Simulation summary

| Compound | Symmetry | expt. | Functional | V/N [Å3/atom] |
|---|---|---|---|---|
| KTlGe2Br6 | R3 | - | PBEsol | 32.0 |
| SnCSi | P-3m1 | - | HSE06 | 17.2 |
| tetragonal Mn₂Ti | I4/mmm | Mn2Ti (P63/mmc): volume 13.27 Å³/atom (diffraction) | SCAN | 12.0 |
| Li2Na2SeTe | P4mm | - | LAK | 24.7 |
| monoclinic Ag₂Pb₂S₃ | C2/m | - | LC-ωPBE | 24.7 |
| TaCo3 | I4/mmm | TaCo3 (Pm-3m): volume 12.36 Å³/atom (diffraction) | r2SCAN | 12.1 |
| orthorhombic Ca₂Se₄Sn | Pbam | - | r2SCAN | 26.3 |
| tetragonal F₄O₂Rb₂Se | I4/mmm | - | PBEsol | 17.5 |
| LiAuO2 | Cmcm | - | r2SCAN | 12.4 |
| rhombohedral MoZn₂ | R3̄m | - | HSE06 | 15.0 |
| kesterite-type copper zinc tin sulfide | - | volume 20.02 Å³/atom (293 K, diffraction) | PBEsol | 19.4 |
| tetragonal Ag₂MgSnTe₄ | P4̄2m | - | PBEsol | 32.6 |